First-principles data

HgIn2Te4 (space group I-42m)
functional: revTPSS
calculated E_g (direct): 0.59 eV
observed: band gap 0.9 eV (defect stannite, single crystal, 300 K, direct, E perpendicular to c, electroreflectance)

CeSn3 (space group Pm-3m)
functional: DFT-LDA
G (polycrystalline average): 39.4 GPa
E_iso: 101 GPa
polycrystalline Poisson's ratio ν: 0.279
elastic constant C11: 114 GPa
elastic constant C12: 57.1 GPa
elastic constant C13: 57.1 GPa
observed: Young's modulus 69 GPa (nanoindentation), C11 81 GPa

CsAg₅Te₃ (space group P4₂/mnm, no. 136)
functional: PBE+D3
formation energy: -0.2 eV atom⁻¹

MoPt (space group Pmma, no. 51)
functional: vdW-DF-cx
cell volume per atom: 15 Å³/atom